Calculated properties

Formula & Symmetry & System & Method & Result & observed \\
\hline
intermetallic ZrNiIn & Pmma & - & r2SCAN & atomic volume 17.8 Å³/atom & - \\
4H-SZn & - & - & phonons at Γ and the response to a field (r2SCAN) & ε$_{static}$ as supplied to AMSET 8.5; ħω_po 42 meV & - \\
Heusler Cu$_2$InTi & Fm$\bar{3}$m & - & r2SCAN & atomic volume 14.9 Å³/atom & volume 15.05 Å³/atom (diffraction) \\
copper indium gallium sulfide Cu$_2$InGaS$_4$ & I$\bar{4}$ & - & r2SCAN & atomic volume 19.9 Å³/atom & - \\
Fe5Pd & Cmmm & - & PBEsol & mean spin polarisation of the phonon-limited current 90 %; largest phonon-limited transport spin polarisation along any direction 93 %; magnitude of the average transport spin polarization (electron–phonon scattering only) 90 %; electrical resistivity due to phonon scattering at 300 K along the least resistive direction 4.27 uOhm cm & - \\
intermetallic Sr$_2$PdCd$_3$ & Cm & - & r2SCAN & magnetization M 0.00 μB per atom & - \\
V3O7(OH) & P21/m & - & r2SCAN+rVV10 & mass per unit volume 3.56 g/cm³; energy relative to competing phases 27 meV per atom; E$_{coh}$ 5.63 eV per atom & - \\
FNbO$_3$Zn & P2$_1$/m & - & r2SCAN+U & calculated E$_g$^dir 4.08 eV & - \\
intermetallic Ca$_2$NiPd$_2$ & Cmce & - & r2SCAN & atomic volume 20.1 Å³/atom & - \\
Al$_2$S$_5$SeZn$_3$ & R3 & - & HSE06 & calculated band gap E$_g$ 3.51 eV & - \\
cubic Na$_3$SbSe$_4$ & - & - & r2SCAN+rVV10 & formation energy from the elements -0.88 eV per atom & - \\
BiCoO$_6$Te & P$\bar{3}$1c & - & r2SCAN+U & magnetization M 0.00 μB per atom & - \\
tin telluride SnTe$_2$ & P$\bar{3}$m1 & (01$\bar{1}$1) surface & r2SCAN+rVV10 & surface energy 0.34 J m⁻² & - \\
hafnium titanium oxide Hf$_2$TiO$_6$ & Pbcn & (311) surface & r2SCAN & valence band maximum below the vacuum level 7.04 eV & - \\
lutetium manganese silicide LuMnSi & Pnma & - & r2SCAN & maximum magnetic moment on an individual atom 3.49 Bohr magnetons; saturation magnetization 0.00 T; absolute value of the spin polarization at E$_F$ 0.00 %; energy of the lowest non-ferromagnetic order relative to the ferromagnetic state -123 meV per magnetic atom & ordered moment 2.18 μB (for Mn, 2 K, neutron diffraction) \\
BrCrCu$_6$O$_8$ & Fm$\bar{3}$m & - & r2SCAN+U & bulk modulus 168 GPa & - \\